{"formula": "L12 TiPt3", "sg": "Pm-3m", "case": "+1.2% biaxial strain in the (001) plane", "xc": "LDA", "calculated band gap [eV]": 0.00}
{"formula": "ordered Mo5Ge1.5Si1.5", "sg": "Fmm2", "xc": "PBE", "lattice parameter a [Å]": 4.942, "b [Å]": 13.86, "unit-cell parameter c [Å]": 13.82, "density [g/cm^3]": 8.853, "mean nearest-neighbor separation [Å]": 2.537, "shortest Ge–neighbor distance in the first coordination shell [Å]": 2.566}
{"formula": "Sn3ZnO4", "sg": "I4mm", "case": "-2% uniaxial strain parallel to [001]", "xc": "PBE+D3(BJ)", "hole conductivity effective mass (directional harmonic mean) [m0]": 1.239, "strain energy [meV per atom]": 1.016, "uniaxial stress (tension positive) [GPa]": -0.748}
{"formula": "Pb4C3Ge", "sg": "Amm2", "case": "-3% (010) biaxial strain", "xc": "LAK", "density of electronic states g(E) within roughly 0.2 eV on either side of the Fermi level [states/eV per atom]": 0.174}
{"formula": "shandite-type Ni3Sn2S2", "sg": "R-3m", "case": "-0.5% biaxial strain in the (10-10) plane", "xc": "rev-vdW-DF2", "density of electronic states g(E) within roughly 0.2 eV on either side of the Fermi level [states/eV per atom]": 0.490}
{"formula": "Al4SbAs3", "sg": "Amm2", "xc": "r2SCAN", "formation enthalpy [eV atom⁻¹]": -0.50}
{"formula": "Al2Co", "sg": "Cmmm", "xc": "PBE", "elastic Debye temperature θD [K]": 515.5}
{"formula": "rock-salt InN", "xc": "RPBE", "V/N [Å³/atom]": 13.4, "lab value": "InN (P63mc): volume 15.39 Å³/atom (diffraction)"}
{"formula": "CrTiO3", "sg": "R32", "case": "+2% (0001) biaxial strain", "xc": "PBE", "V/N [Å³/atom]": 10.4}
{"formula": "Co2TaTiSi2", "sg": "Pmn2_1", "case": "+0.5% uniaxial strain parallel to [001]", "xc": "AM05", "calculated band gap [eV]": 0.00}
{"formula": "Ti2CaBaO6", "sg": "Fm-3m", "xc": "SevenNet-0 (machine-learned potential)", "formation enthalpy [eV atom⁻¹]": -3.11}
{"formula": "VTaS5", "sg": "I4mm", "case": "under 1 GPa pressure", "xc": "PBEsol", "density of electronic states g(E) within roughly 0.2 eV on either side of the Fermi level [states/eV per atom]": 0.565}
{"formula": "ordered Ge0.5Si0.5O2", "sg": "P6_3", "xc": "PBE", "softest optical mode frequency at q = 0 (negative if unstable) [cm-1]": -68.70}
{"formula": "Ni3CoSi8", "sg": "I4/mmm", "xc": "SevenNet-l3i5 (machine-learned potential)", "energy relative to the P4/mmm ordering [meV per atom]": 4.563}
{"formula": "Hg2K2AsSb", "sg": "P-6m2", "xc": "MACE-MPA-0+D3(BJ) (machine-learned potential)", "incompressibility [GPa]": 27}
{"formula": "ordered In0.5Ga0.5Se", "case": "ultrathin sheet, +1.6% in-plane uniaxial strain perpendicular to the shortest lattice vector", "xc": "HSE06+D3(BJ)", "remark": "doubtful: the step to a band edge, which was taken from another method's bands, may not hold here", "calculated band gap [eV]": 2.10}